Cd4S3Se (space group P-43m), -2% uniaxial strain along [110]
functional: HSE06@PBE
computed minimum direct energy gap: 1.635 eV

GaP (gallium phosphide) (space group R-3m, no. 166), (11-20) biaxial strain, ε = -1%
functional: GGA-PBE
computed minimum direct energy gap: 1.079 eV
experiment: unstrained GaP (F-43m): smallest direct gap = 2.9 eV (0 K)

MgBr2 (magnesium bromide), 2D slab
functional: MS2
computed minimum direct energy gap: 5.803 eV

MgSnO2 (space group P4/nmm, no. 129)
functional: HSE06@PBE
computed minimum direct energy gap: 2.384 eV

MoSn2 (space group P6222), +1.6% biaxial strain in the (0001) plane
functional: HSE06
remark: doubtful: the step to a band edge, which was taken from another method's bands, may not hold here
computed minimum direct energy gap: 0.739 eV

Rb5AuSb2 (space group R-3m)
functional: GGA-PBE
computed minimum direct energy gap: 0.832 eV

Mg2PCl (space group R3m, no. 160), (0001) biaxial strain, ε = +1.2%
functional: HSE06@PBE
computed minimum direct energy gap: 1.035 eV

zinc-blende ZnS (space group F-43m)
functional: BLYP
computed minimum direct energy gap: 1.776 eV
experiment: band gap = 3.7 eV (zincblende, 300 K)

wurtzite gallium nitride, (10-10) biaxial strain, ε = +1.6%
functional: HSE06@PBE
computed minimum direct energy gap: 2.626 eV
experiment: unstrained GaN (P63mc): band gap = 3.39 eV (300 K)

SiO2 (silica) (space group Pna2_1, no. 33), uniaxial strain ε = +3.6% along [001]
functional: mBJ
computed minimum direct energy gap: 8.638 eV
experiment: unstrained SiO2 (P42/mnm): optical gap = 8.75 eV (single crystal, 290 K, optical absorption threshold)

rock salt silver bromide
functional: HSE06
computed minimum direct energy gap: 4.009 eV
experiment: AgBr (phase not stated): smallest direct gap = 4.44 eV (4.2 K, exciton peak plus binding energy, optical absorption)

4H-silicon carbide, initial symmetry P63mc, configuration 1
functional: HSE06
computed minimum direct energy gap: 4.405 eV
experiment: SiC (cubic, F-43m): smallest direct gap = 6.0 eV (300 K)

ordered CdSe0.5Te0.5 (space group P3m1, no. 156)
functional: HSE06
computed minimum direct energy gap: 0.857 eV

Ta3NbO10 (space group Amm2)
functional: HSE06@PBE
computed minimum direct energy gap: 4.695 eV

ScGa2PO7 (space group Cm, no. 8)
functional: GGA-PBE
computed minimum direct energy gap: 4.293 eV

ordered YSc0.5In0.5N2 (space group Pmmm, no. 47), +4.5% shear, axes [100] and [010]
functional: r2SCANh
computed minimum direct energy gap: 1.591 eV

GeH2 (germylene) (space group P4_32_12, no. 96)
functional: GLLB-SC
computed minimum direct energy gap: 2.382 eV

Hf3SnO8 (space group P-4m2, no. 115)
functional: GGA-PBEsol
computed minimum direct energy gap: 2.633 eV

ZrPtS4 (space group P2/m, no. 10), under uniaxial strain of -4.5% in the [010] direction, other dimensions fixed
functional: GW (G0W0 from PBE)
computed minimum direct energy gap: 1.042 eV

ScInGa2Al2N6 (space group Cm, no. 8), (100) biaxial strain, ε = +1%
functional: HSEsol
computed minimum direct energy gap: 3.172 eV

MoSSe (space group P6_3mc, no. 186)
functional: HSE06@PBE
computed minimum direct energy gap: 2.131 eV

CaPbHfTiO6 (space group I-4, no. 82), (110) biaxial strain, ε = +2%
functional: GGA-PBE
computed minimum direct energy gap: 2.643 eV

CdCaF4 (space group Cmmm)
functional: HSE06@PBE
computed minimum direct energy gap: 6.611 eV

Na2ThN2 (space group P-3, no. 147), at p = 6 GPa
functional: HSE06+D4
remark: doubtful: a label or description may not fit the structure that was computed
computed minimum direct energy gap: 3.136 eV